Simulation summary

Compound; Symmetry; System; Functional; Volume [A^3/atom]; expt.
C4O2Se4; P2_1/c; -; rVV10; 18.8; -
Si7Ge2Sn5; R3m; at 2 GPa; MACE-MPA-0 (machine-learned potential); 25.1; -
Ni5In3; Cmmm; -0.8% biaxial strain in the (010) plane; HSE06; 13.9; -
GeSiO4; Cc; -; MACE-MPA-0 (machine-learned potential); 19.1; -
C6H8Al2O4; P-1; +1% uniaxial strain along [001]; PET-OMat-S+D3(BJ) (machine-learned potential); 9.5; -
CsCl-type iron monoaluminide; -; -1% uniaxial strain along [110]; SevenNet-l3i5 (machine-learned potential); 11.8; unstrained FeAl (Pm-3m): volume 12.32 Å³/atom (diffraction)
AlGa5P2Sb4; C2; -1.6% biaxial strain in the (001) plane; PBEsol; 25.0; -
ZnPdLa2Sb2O2; P-4m2; -; PBEsol; 20.5; -
lithium metastannate (Li2SnO3); Cmc2_1; -; r2SCAN; 11.9; -
ZnSn2O3; P2_1/m; -; rev-vdW-DF2; 18.0; -
La2Li2HfZrPt4; C222; -; r2SCAN; 21.0; -
InAl5NAs5; P3m1; -; r2SCAN+D3(BJ); 21.3; -
SrCaF4; Cmcm; -; PET-OMat-S (machine-learned potential); 18.5; -
TiGe3; Cmcm; -; PBEsol; 16.4; -
BeMg2Te2Se; Cm; -; PET-MAD-S 1.6 (machine-learned potential); 27.5; -
Zn2CuMgO4; I-42m; at 2 GPa; CHGNet 0.3.0 (machine-learned potential); 12.0; -